DFT results

| Formula | Space group | System | Theory | Remark | Result | experiment |
|---|---|---|---|---|---|---|
| monoclinic rubidium iridium sulfide (Rb4IrS4) | C2/m, No. 12 | on the lattice of Cs4IrS4 | PBEsol+SOC | - | density of states N(E) averaged over approximately EF ± 0.2 eV 0.579 states/eV per atom; largest on-site spin moment 1.206 Bohr magnetons; highest atom-resolved orbital moment mL in absolute value 0.329 Bohr magnetons | - |
| rhombohedral Ta2CrMn3 intermetallic | R-3m, No. 166 | spins parallel | AM05 | - | density of states N(E) averaged over approximately EF ± 0.2 eV 1.315 states/eV per atom; degree of spin polarisation around EF 10.81 %; largest on-site spin moment 0.787 Bohr magnetons | - |
| tetragonal Ta3Mo4 intermetallic | I4/mmm, No. 139 | - | PBEsol | - | density of states N(E) averaged over approximately EF ± 0.2 eV 0.512 states/eV per atom | - |
| Ag3CuRu2 | Amm2 | -1.5% biaxial strain in the (001) plane | r2SCAN | - | density of states N(E) averaged over approximately EF ± 0.2 eV 0.688 states/eV per atom; degree of spin polarisation around EF -48.82 %; largest on-site spin moment 1.856 Bohr magnetons; strain energy per atom 5.439 meV/atom; average in-plane stress (tensile positive) -3.680 GPa | - |
| tetragonal calcium manganese oxide (CaMnO2) | P4/mmm, No. 123 | - | r2SCAN | not the ground state | density of states N(E) averaged over approximately EF ± 0.2 eV 0.185 states/eV per atom; Fermi velocity averaged over the Fermi surface 5.364 10⁵ m/s; degree of spin polarisation around EF 13.26 %; largest on-site spin moment 3.507 Bohr magnetons | - |
| tetragonal Y2Zn2In intermetallic | P4/mbm, No. 127 | on the lattice of Y2Au2In | v2-sregTM | - | density of states N(E) averaged over approximately EF ± 0.2 eV 0.708 states/eV per atom | - |
| orthorhombic indium zinc nitride (In2ZnN) | Cmcm, No. 63 | - | r2SCAN | - | density of states N(E) averaged over approximately EF ± 0.2 eV 0.194 states/eV per atom | - |
| cubic MgLa3Ru intermetallic | Pm-3m, No. 221 | +1% biaxial strain in the (001) plane, other dimensions held | r2SCAN | - | density of states N(E) averaged over approximately EF ± 0.2 eV 0.912 states/eV per atom; strain energy per atom 1.964 meV/atom; average in-plane stress (tensile positive) 0.991 GPa | - |
| tetragonal Ta8Hg intermetallic | I4/mmm, No. 139 | +2.4% uniaxial strain along [110] | rMS-RPBEl | - | density of states N(E) averaged over approximately EF ± 0.2 eV 0.838 states/eV per atom | - |
| rhombohedral Co5Cu3 intermetallic | R-3m, No. 166 | +2.25% biaxial strain in the (0001) plane, other dimensions held | r2SCAN | - | density of states N(E) averaged over approximately EF ± 0.2 eV 0.699 states/eV per atom; degree of spin polarisation around EF -58.78 %; largest on-site spin moment 1.947 Bohr magnetons | - |
| monoclinic Mo4WAl intermetallic | C2/m, No. 12 | +1% biaxial strain in the (001) plane | PBEsol | - | density of states N(E) averaged over approximately EF ± 0.2 eV 0.582 states/eV per atom; strain energy per atom 4.185 meV/atom; average in-plane stress (tensile positive) 4.275 GPa | - |
| V3Cr3Ge2 | Pmm2 | +1.5% shear strain between [010] and [001] | r2SCAN | - | density of states N(E) averaged over approximately EF ± 0.2 eV 0.458 states/eV per atom; strain energy per atom 1.013 meV/atom; σ_shear 1.745 GPa | - |
| tetragonal nickel aluminum arsenide (Ni5AlAs) | P4/mmm, No. 123 | - | LAK | - | density of states N(E) averaged over approximately EF ± 0.2 eV 0.204 states/eV per atom | - |
| cubic HfPdCuIn intermetallic | F-43m, No. 216 | - | PBEsol | - | density of states N(E) averaged over approximately EF ± 0.2 eV 0.375 states/eV per atom; Fermi velocity averaged over the Fermi surface 5.226 10⁵ m/s; Voigt–Reuss–Hill shear modulus 43.36 GPa; Hill-averaged Young's modulus 118.8 GPa; elastic constant C11 174.7 GPa; elastic constant C12 141.0 GPa | - |
| tetragonal LaCoZn6 intermetallic | P4/mmm, No. 123 | - | HSE06 | not the ground state | density of states N(E) averaged over approximately EF ± 0.2 eV 0.406 states/eV per atom; degree of spin polarisation around EF -6.27 %; largest on-site spin moment 2.024 Bohr magnetons | - |
| tetragonal titanium niobium nitride (TiNbN2) | P4/mmm, No. 123 | -0.8% biaxial strain in the (001) plane | mBEEF | - | density of states N(E) averaged over approximately EF ± 0.2 eV 0.451 states/eV per atom; Fermi velocity averaged over the Fermi surface 8.016 10⁵ m/s; average in-plane stress (tensile positive) -5.506 GPa | - |
| trigonal scandium gallium silicide (ScGaSi2) | P-3m1, No. 164 | - | PBEsol | - | density of states N(E) averaged over approximately EF ± 0.2 eV 0.309 states/eV per atom | - |
| orthorhombic Zr3Ga3Al2 intermetallic | Pmmm, No. 47 | +1.5% biaxial strain in the (100) plane | r2SCAN | - | density of states N(E) averaged over approximately EF ± 0.2 eV 0.459 states/eV per atom; strain energy per atom 4.532 meV/atom; average in-plane stress (tensile positive) 2.458 GPa | - |
| tetragonal barium praseodymium ruthenium oxide (Ba2PrRuO6) | P4/mmm, No. 123 | +1.5% uniaxial strain along [100] | PBEsol | doubtful: the run may have ended in a false, metastable or unconverged electronic or spin state | density of states N(E) averaged over approximately EF ± 0.2 eV 0.926 states/eV per atom; degree of spin polarisation around EF -15.73 %; largest on-site spin moment 1.025 Bohr magnetons; strain energy per atom 13.89 meV/atom; longitudinal stress in uniaxial tension (+) or compression (−) 3.477 GPa | unstrained Ba2PrRuO6 (P21/c): ordered moment 2.2 μB (for Pr, give or take 0.1, at 7 K, by neutron diffraction) |
| tetragonal SrMoPO2 | P4/mmm, No. 123 | at 8 GPa | PBEsol | - | density of states N(E) averaged over approximately EF ± 0.2 eV 0.300 states/eV per atom | - |
| hexagonal CrMo3C2N2 | P-6m2, No. 187 | - | vdW-DF-cx | - | density of states N(E) averaged over approximately EF ± 0.2 eV 0.376 states/eV per atom | - |
| monoclinic Ge3Se4 | C2/m, No. 12 | +0.8% biaxial strain in the (010) plane | LDA | - | density of states N(E) averaged over approximately EF ± 0.2 eV 0.370 states/eV per atom | - |
| orthorhombic vanadium ruthenium palladium silicide (VRuPdSi3) | Pmm2, No. 25 | - | HSE06 | - | density of states N(E) averaged over approximately EF ± 0.2 eV 0.345 states/eV per atom | - |
| monoclinic PdNi2AsTe | P2_1/m, No. 11 | - | LAK | - | density of states N(E) averaged over approximately EF ± 0.2 eV 0.611 states/eV per atom | - |
| tetragonal IrPtNiGa intermetallic | P4/nmm, No. 129 | - | PBEsol+SOC | - | density of states N(E) averaged over approximately EF ± 0.2 eV 1.046 states/eV per atom; largest on-site spin moment 0.424 Bohr magnetons; highest atom-resolved orbital moment mL in absolute value 0.044 Bohr magnetons | - |
| Pd5SnTe2 | I4/mmm | - | LDA | - | density of states N(E) averaged over approximately EF ± 0.2 eV 0.374 states/eV per atom | - |
| orthorhombic lutetium ruthenium gallium carbide (LuRu2GaC) | Cmcm, No. 63 | - | vdW-DF2 | - | density of states N(E) averaged over approximately EF ± 0.2 eV 0.478 states/eV per atom | - |
| Ag4In3Sn2Sb | P3m1 | - | r2SCAN | - | density of states N(E) averaged over approximately EF ± 0.2 eV 0.374 states/eV per atom | - |
| cubic calcium yttrium oxide (Ca6Y2O) | Fm-3m, No. 225 | on the lattice of Ca6Sc2O | HSE06 | - | density of states N(E) averaged over approximately EF ± 0.2 eV 0.824 states/eV per atom | - |
| layered perovskite Sr2MoO4 | I4/mmm, No. 139 | +1.2% shear strain between [110] and [001] | r²SCAN+rVV10 | - | density of states N(E) averaged over approximately EF ± 0.2 eV 0.337 states/eV per atom | - |
| SrCu3O4 | Cmmm | - | PBEsol+SOC | - | density of states N(E) averaged over approximately EF ± 0.2 eV 0.309 states/eV per atom; largest on-site spin moment 0.222 Bohr magnetons; highest atom-resolved orbital moment mL in absolute value 0.012 Bohr magnetons | - |
| Zr2TiSe3Te3 | P3m1 | at 3 GPa | r²SCAN+D3(BJ) | - | density of states N(E) averaged over approximately EF ± 0.2 eV 0.266 states/eV per atom | - |